At the MACE-MPA-0 (machine-learned potential) level, UPS [I4/mmm] shows a bulk modulus B of 119 GPa.
At the DFT (r2SCAN) level, Fe$_{6}$Cu$_{3}$PdNi$_{2}$ [P4/mmm] (-2.25% (001) biaxial strain, out-of-plane dimension fixed) shows a net magnetization of 1.56 Bohr magnetons per atom.
According to PET-MAD-S 1.6 (machine-learned potential), YPd [Cmcm] has a bulk modulus B of 76 GPa.
According to hybrid DFT (HSE06), Sc6Pd2Ga3Sn [I4mm] has a ΔH$_{f}$ of -0.76 eV per atom.
At the HSEsol level, CoPd [Pnma] shows an average volume per atom of 13.5 Å^3/atom.
According to r2SCAN+rVV10, I-copper tungsten sulfide has a C$_{33}$ of 28.84 GPa, a C$_{44}$ of 12.97 GPa and a polycrystalline Poisson's ratio ν (Hill average) of 0.226.
According to DFT (r2SCAN), Hg$_{2}$MgSTe$_{2}$ [I$\bar{4}$m2] (ε$_{biax}$ = +1% in the (110) plane) has a calculated minimum direct band gap of 0.495 eV.
At the r2SCAN+D4 level, C$_{8}$H$_{6}$F$_{4}$ [P$\bar{1}$] shows a ΔH$_{f}$ of -0.56 eV per atom.
According to HISS, NaGaHfTe4 [Cm, #8] has a calculated band gap E$_{g}$ of 0.42 eV.
At the DFT (r2SCAN) level, TiRhCo2 [P4/mmm] (remark: doubtful: a missing or small moment may come from starting with too little spin, or none) shows a density of electronic states g(E) within roughly 0.2 eV on either side of the Fermi level of 1.051 states/eV per atom, an avg. Fermi velocity v$_{F}$ of 2.984 10⁵ m/s, a G$_{Hill}$ of 123.8 GPa, an aggregate Young's modulus Y (VRH) of 316.8 GPa, a C$_{11}$ of 347.5 GPa and a C$_{12}$ of 198.1 GPa.
At the OFR2 level, TiGeO4 [I-4m2] shows a ΔH$_{f}$ of -2.41 eV per atom.
According to TASK, As$_{4}$PbS$_{8}$ [F$\bar{4}$3m] (at 4.5 GPa) (remark: doubtful: so small a gap may close between the k-points) has a calculated band gap E$_{g}$ of 0.07 eV.
At the DFT (PBEsol) level, LiBrF$_{6}$ [R$\bar{3}$m] shows a minimum optical phonon frequency ω$_{min}$ at the Γ point (imaginary modes negative) of -111.2 cm⁻¹, a one-third of the trace of the high-frequency dielectric tensor of 2.144, an isotropically averaged refractive index n(λ → ∞) of 1.464 and a refractive index difference n$_{e}$ − n$_{o}$ of 0.091.
At the DFT (PBEsol) level, La$_{2}$SSe$_{2}$ [C2/m] shows a ΔH$_{f}$ of -1.96 eV per atom.
According to HSEsol, Pd$_{2}$NiSb$_{4}$ [R$\bar{3}$m] has a density of electronic states g(E) within roughly 0.2 eV on either side of the Fermi level of 0.433 states/eV per atom.
According to DFT (PBEsol), V$_{6}$C$_{3}$B [R3] has a calculated band gap E$_{g}$ of 0.00 eV.
At the PET-OMat-S (machine-learned potential) level, L12 Ni3Sn [Pm-3m] shows an average volume per atom of 12.9 Å^3/atom. Measurements on Ni3Sn (Pm-3m) find a volume of 13.03 Å³/atom (diffraction).
At the DFT (PBEsol) level, PuO [R$\bar{3}$m] (+0.8% [1$\bar{1}$00] uniaxial strain) shows an average volume per atom of 14.1 Å^3/atom.
At the TM level, AlTiTaO$_{6}$ [P4$_{2}$nm] shows an effective mass of electrons of 1.31 m0.
According to DFT (r2SCAN), YZrTaO6 [P-31c] has a bulk modulus B of 160 GPa.
According to r2SCAN+SOC, NaAu$_{3}$MnTe$_{4}$ [P$\bar{4}$3m] (lattice fixed to that of NaAu$_{3}$TiTe$_{4}$) has a calculated band gap E$_{g}$ of 0.00 eV.
According to PET-OMAD-S (machine-learned potential), In2Al6N5As3 [P3m1] has a ΔH$_{f}$ of -0.57 eV per atom.
At the optPBE-vdW level, Ga$_{8}$P$_{4}$As$_{3}$Sb [P3m1] (+1% [11$\bar{2}$0] uniaxial strain) shows an energy relative to the unstrained structure of 0.715 meV per atom and a uniaxial stress (+ tensile, − compressive) of 1.043 GPa.
According to DFT (PBEsol), C15 EuRh$_{2}$ (ε$_{biax}$ = -1.2% in the (001) plane) has an average volume per atom of 17.4 Å^3/atom. Experiment gives unstrained EuRh2 (Fd-3m) a volume of 17.73 Å³/atom (diffraction).
According to DFT (r2SCAN), Ti5Cu4Al [P4/mmm] (on the lattice of Ti5Ru4Al) has a net magnetization of 0.41 Bohr magnetons per atom.
According to PET-OMat-S (machine-learned potential), a 2D sheet of NbSnSe$_{4}$ (both in-plane lattice constants changed by +2%) has an energy relative to the unstrained structure of 6.449 meV per atom and an avg. in-plane σ$_{2D}$ (tension > 0) of 1.182 N/m.
At the PET-OMat-S (machine-learned potential) level, HfCo6Ge6 [P6/mmm] shows an average volume per atom of 13.2 Å^3/atom.
According to PET-MAD-S 1.6 (machine-learned potential), GeSi8C [R3m] (on the lattice of SnSi8C) has a C$_{44}$ of 54.31 GPa, a polycrystalline Poisson's ratio ν (Hill average) of 0.203, a longitudinal sound speed in the polycrystalline material of 7.496 km/s, a polycrystalline shear wave velocity of 4.575 km/s and an elastic Debye temperature θ$_{D}$ of 560.2 K.
At the hybrid DFT (HSE06) level, In$_{3}$AlNAs$_{3}$ [P3m1] (lattice fixed to that of Ga$_{3}$AlNAs$_{3}$) shows a density of electronic states g(E) within roughly 0.2 eV on either side of the Fermi level of 0.042 states/eV per atom.
According to PET-OMAD-S (machine-learned potential), half-Heusler ZrPtPb has an average volume per atom of 22.1 Å^3/atom.
According to EAM (force field), FePt3Pd8 [P2/m] has a bulk modulus B of 239 GPa.
According to DFT (r2SCAN), Nb$_{4}$TiC$_{5}$ [R$\bar{3}$m] has a mass per unit volume of 7.212 g/cm3, an average nearest-neighbor distance ⟨d$_{NN}$⟩ of 2.222 angstrom, a lattice parameter a of 3.151 angstrom, a lattice constant c of 38.52 angstrom and an average nearest-neighbor distance at the 6-coordinate Nb site of 2.234 angstrom.